Calculated properties

With MGGAC, we obtain for a film with its surfaces parallel to the (100) planes of HfWO₄ (~10 Å thick ({110} of the parent tetragonal lattice), outermost O replaced by Se) a density of states within about 0.2 eV of the Fermi energy of 0.516 states/eV per atom.

With PBEsol+SOC, we obtain for neutral Au(Ni) in cubic TbNi₄Au (No. 216) (cell size N_atoms = 24) a density of states within about 0.4 eV of the Fermi energy of 1.718 states/eV per atom, a net spin magnetization integrated over the cell of 26.84 μ_B, a maximum atom-resolved spin moment of 5.843 μ_B and a maximum absolute local orbital moment of 1.231 μ_B.

With DFT-PBEsol, we obtain for a triclinic Mg₆InBi₅(010) slab (No. 2) (film thickness 19.6 Å) a density of states within about 0.2 eV of the Fermi energy of 0.324 states/eV per atom.

Calculations on the (001) surface of TlCl (Fm-3m) (9.5 Å film) with hybrid DFT (HSE06) yield a mean nearest-neighbour distance of 3.172 Å, a film thickness (nucleus to nucleus) of 6.368 Å and a closest atom–atom distance of 3.159 Å.

Calculations on a rhombohedral CsCrSe₂(112̄0) slab (No. 166) (film thickness 3.9 Å) with DFT-PBEsol yield a γ_surf of 0.24 J/m².

With mBEEF, we obtain for Ru(Ti) in γ-TiAl (No. 123) (1-in-16 replacement) (remark: doubtful: it includes the strain energy of another functional's geometry) a substitutional energy of -0.08 eV.

With DFT (LDA), we obtain for a monoclinic CdHg₄S₅(010) slab (No. 8) (film thickness 8.3 Å) a VBM depth below vacuum of 5.85 eV.

Calculations on a tetragonal MoPt₃Cu₂(101) slab (No. 123) (film thickness 10.7 Å) with DFT-PBEsol yield an E_vac − EF of 5.15 eV.

With DFT (r2SCAN), we obtain for Si(Al) (next to 2 Al and 6 Au) in monoclinic La₂Au₇Al₃ (No. 10) (1-in-6 replacement) a substitutional energy of 0.74 eV.

With TM, we obtain for Cd(Al) (site 1 of 2) in monoclinic In₃AlAs₄ (No. 6) (1-in-4 replacement) (remark: doubtful: it includes the strain energy of another functional's geometry) a substitutional energy of 1.18 eV.

With HSE06+D3(BJ), we obtain for a 2D form of monoclinic Hf₂Zr₂SnS₁₀ (No. 12) (2 layers thick) a CBM effective mass of 0.44 m_0.

Calculations on tetragonal BaPbTiNbO₆ (No. 139) with MACE-MPA-0 (machine-learned potential) yield a ΔEf of -2.67 eV per atom.

With SevenNet-0 (machine-learned potential), we obtain for tetragonal Mg₄ScRh₅ (No. 123) (remark: without LO-TO splitting) a highest Γ-point phonon frequency of 321 cm⁻¹.

With DFT-PBEsol, we obtain for BaRu2O6 (P-31m) (remark: doubtful: the average over energy may be far from the value at the Fermi level itself, and can even change the other way) a density of states within about 0.4 eV of the Fermi energy of 0.580 states/eV per atom.

With DFT (LDA), we obtain for a hexagonal ScPo(112̄0) slab (No. 194) (film thickness 8.0 Å) a γ_surf of 0.65 J/m².

With BEEF-vdW, we obtain for Ta substituting for Y (14-fold site) in Y5Ir3 (P63/mcm) (1 in 20) (remark: doubtful: it includes the strain energy of another functional's geometry) a substitutional energy of 1.02 eV.

Calculations on Rh substituting for Ge in rutile GeO2 (P42/mnm) (1 in 8) with DFT (LDA) (remark: doubtful: it includes the strain energy of another functional's geometry) yield a substitutional energy of 2.58 eV.

With DFT-PBEsol, we obtain for neutral Cu(Pt) in tetragonal RuPt₂CuAl₂ (No. 115) (cell size N_atoms = 24) a density of states within about 0.4 eV of the Fermi energy of 0.677 states/eV per atom.

With DFT-PBEsol, we obtain for MnCoRh2Al4 (I4mm) a density of states within about 0.4 eV of the Fermi energy of 0.481 states/eV per atom, a spin polarization near EF of -33.30 %, a maximum atom-resolved spin moment of 1.805 μ_B and an E_mix (ref. MnCo₃Al₄ and MnRh₃Al₄, both P4/mmm) of 16.74 meV per atom.

With DFT (r2SCAN), we obtain for tetragonal TaNbW₂ (No. 123) an average volume per atom of 16.8 A^3/atom.

Calculations on monoclinic Ti₂Mo₃S₁₀ (No. 8) with rev-vdW-DF2 yield a density of states within about 0.4 eV of the Fermi energy of 0.340 states/eV per atom.

Calculations on neutral Nᵢ in trigonal ScAl₅N₆ (No. 156) (48-atom cell, μi = μi(pure element)) with hybrid DFT (HSE06) yield a defect formation energy of 3.69 eV.

With DFT-PBEsol, we obtain for tetragonal Fe₅GaAl₄ (No. 123) a ΔEf of -0.31 eV per atom.

Calculations on Fe(Sn) in orthorhombic Sr₂SnO₄ (No. 64) (1-in-4 replacement) with hybrid DFT (HSE06) yield a computed largest Eg near the Fermi energy of 1.639 eV, a computed HOMO-LUMO gap of 1.639 eV, a net spin magnetization integrated over the cell of 4 μ_B and a maximum atom-resolved spin moment of 3.491 μ_B. Measurements on undoped Sr2SnO4 (Cmce) find an optical gap of 4.6 eV (roughly, at an unstated temperature, by optical absorption).